Computed values

- Rh2CdZn [Fm-3m]: HSE06 theoretical band gap 0.00 eV
- rhombohedral BS: r2SCAN+rVV10 theoretical band gap 2.23 eV; vs expt.: band gap 3.1 eV (rhombohedral layered r-BS, powder, 300 K, UV-visible absorption spectroscopy)
- CoFeSc2AlO7 [P63mc, no. 186]: r2SCAN+U theoretical band gap 1.57 eV
- Zr2CrSi2 (zirconium chromium silicide) [P4/mbm, no. 127]: r2SCAN theoretical band gap 0.00 eV
- TlSbSe2 [P21/m, no. 11]: r2SCAN+rVV10 theoretical band gap 0.80 eV; vs expt.: TlSbSe2 (monoclinic, P21): band gap 0.82 eV (single crystal)
- Na14Cu2Os7Ta9O48 [R-3, no. 148]: r2SCAN+U theoretical band gap 0.00 eV
- Cu2ReCl6 [P-31c]: HSE06 theoretical band gap 2.32 eV
- SrSb2 (strontium antimonide) [P21/m, no. 11]: r2SCANh theoretical band gap 0.00 eV
- Zn4SbAsI2 [I-4]: HSE06 theoretical band gap 2.00 eV
- W-Mn-Al compound WMn5Al2 [P4/mmm, no. 123]: r2SCAN theoretical band gap 0.00 eV
- K3TaSe5 (potassium tantalum selenide) [P21, no. 4]: HSE06 theoretical band gap 0.00 eV
- KMnSb (potassium manganese antimonide) [P4/nmm, no. 129]: r2SCAN+rVV10 theoretical band gap 1.24 eV